SrCaPb2S4 (P4/nmm) by r2SCAN => conduction-band density of states effective mass 1.10 mₑ, lightest principal electron mass 0.17 mₑ, electron effective mass in the heaviest direction 11.09 mₑ, energy separation to the next conduction band at the CBM 0.15 eV, m*_DOS,h 1.19 mₑ, hole effective mass in the lightest direction 0.18 mₑ
lithium beryllium phosphate (P6_422) by r2SCAN+rVV10 => ρ 2.48 g/cm^3, atomisation energy per atom 5.62 eV per atom
PbSnS2 (Pmc2_1) by r2SCAN+rVV10 => V/N 25.2 A^3/atom
Li2Ca3AgPb3 (P-6m2) by r2SCAN => E_form -0.55 eV per atom
CuAs2Cl (R3m) by a learned potential, harmonic, on a structure that the potential relaxed and DFT didn't => lowest Γ-point optical phonon frequency from a machine-learned potential (negative if imaginary) 52 1/cm, highest Γ-point phonon frequency without LO-TO splitting (machine-learning potential) 331 1/cm, lowest cell-doubling zone-boundary phonon frequency (MLIP, imaginary modes shown as negative) 28 1/cm, largest imaginary phonon frequency from a machine-learning potential (given as negative, 0 if none) 0 1/cm, highest phonon wavenumber calculated with a machine-learning force field 333 1/cm, mean phonon frequency ⟨ω⟩ (MLIP) 163 1/cm
Cs2TiH6 (R32) by r2SCAN => ρ 2.57 g/cm^3, formation energy ΔE_cp relative to the most competing phases 132 meV per atom, atomisation energy per atom 2.39 eV per atom
disodium peroxide (P-62m) by G0W0 from r2SCAN => smallest direct quasiparticle gap from G0W0 on top of r2SCAN 6.44 eV, energy difference between the lowest direct and fundamental quasiparticle gaps (G₀W₀, r²SCAN starting point) 0.45 eV
FeRh2Zn (Fm-3m) by r2SCAN => formation energy ΔE_cp relative to the most competing phases -27 meV per atom, N(E_F) 0.37 per eV per atom
InGaS2 (R3m) by r2SCAN+rVV10 with independent particles and HSE06's gap, where absorption reaches 1 per μm => photon energy at which the absorption coefficient reaches 1 μm⁻¹ 1.99 eV
LiSbP2Se6 (P-31c) by r2SCAN+rVV10 => E_form -0.40 eV per atom
strontium thioaluminate (I422) by r2SCAN+rVV10 => magnetic moment per atom 0.00 μ_B/atom
CaAu2Si2 (I4/mmm) by r2SCAN => V/N 18.9 A^3/atom; vs experiment: volume 18.70 Å³/atom (diffraction)
Cu3GaBr2Cl4 (P31m) by HSE06 => calculated E_g^dir 2.74 eV
(NF4)(BrF4) (I-4) by r2SCAN+D4 => ρ 2.47 g/cm^3, formation energy ΔE_cp relative to the most competing phases 209 meV per atom
RbPtAs (P213) by r2SCAN => E_form -0.61 eV per atom
LiSc2Os (Fm-3m) by linear response in PBEsol => electron-phonon coupling parameter λ_el-ph 0.35
α-LiAlO2 (R-3m) by r2SCAN => calculated Kane energy at the minimum direct band gap 9.58 eV
chalcopyrite copper indium disulfide by r2SCAN (remark: without LO-TO splitting) => maximum zone-center phonon frequency (no LO-TO splitting) 320 1/cm; vs experiment: highest zone-centre phonon 328 cm⁻¹ (infrared spectroscopy)
ScCr2Ga (Fm-3m) by r2SCAN+rVV10 => ρ 5.65 g/cm^3, formation energy ΔE_cp relative to the most competing phases 61 meV per atom, atomisation energy per atom 3.97 eV per atom
PbSn4SiO4(PO4)2 (Cc) by r2SCAN+rVV10 => magnetic moment per atom 0.00 μ_B/atom
ammonia gallane (R3m), element: Ga by r2SCAN+rVV10 => main component V_zz of the gallium EFG tensor 16.67 10²¹ V/m², asymmetry parameter of the electric field gradient at the gallium site 0.00, C_Q(⁶⁹Ga) 68.92 MHz, ⁶⁹Ga NQR frequency 34.46 MHz
Sr2NbO3N (Immm) by a calculation of effective masses (r2SCAN on HSE06's structure, without spin-orbit coupling) (remark: or more) => electron effective mass in the heaviest direction 50 mₑ
Hg2Sb4O5Br4 (P2_1/c) by r2SCAN => V/N 26.0 A^3/atom
NbP3O10 (P21) by r2SCAN => V/N 14.0 A^3/atom
AuIBr2Cl2 (P-1) by HSE06 => calculated band gap 1.27 eV
Y3Cl7 (P3m1) by r2SCAN+D4 => ρ 2.80 g/cm^3, formation energy ΔE_cp relative to the most competing phases 155 meV per atom
rubidium azide (C2/m) by r2SCAN+rVV10 => pressure derivative of the average refractive index (dn/dP) 34.48 10⁻³ per GPa, max. stress optical coefficient (SOC) 79.8 per TPa, maximum M_2 (longitudinal acoustic mode) 53.38 10⁻¹⁵ s³/kg, maximum n⁷p²/(ρv) for Brillouin scattering 1961.3 10⁻⁹ m² s/kg
MoTc3Al2B4 (Pmm2) by time-dependent LDA => TDDFT principal electron energy-loss peak position 23.9 eV
α-niobyl phosphate by r2SCAN+rVV10 => V/N 11.8 A^3/atom; vs experiment: volume 11.97 Å³/atom (298 K, diffraction)
mercury(II) bromide (P-3m1) by r2SCAN+D4 => electron effective mass 0.29 mₑ
Rb2Cu2ZrSe4 (C2/m), temperature: 300 by Boltzmann equation in PET-MAD, on a structure that the potential relaxed and DFT didn't => off-diagonal fraction κ_OD/κ_L at 300 K (phonon Boltzmann transport, MLFF) 13 %, τ_4ph⁻¹/τ_tot⁻¹ for heat-carrying phonons at T = 300 K (machine-learned potential, Boltzmann equation) 12 %, phonon mean free path at 50% cumulative lattice thermal conductivity at 300 K (BTE, machine-learning potential) 15.5 nm
Cu2AlRhO4 (R-3m), temperature: 300 by Boltzmann equation in PET-MAD, on a structure that the potential relaxed and DFT didn't => off-diagonal fraction κ_OD/κ_L at 300 K (phonon Boltzmann transport, MLFF) 1 %, τ_4ph⁻¹/τ_tot⁻¹ for heat-carrying phonons at T = 300 K (machine-learned potential, Boltzmann equation) 12 %, phonon mean free path at 50% cumulative lattice thermal conductivity at 300 K (BTE, machine-learning potential) 65.5 nm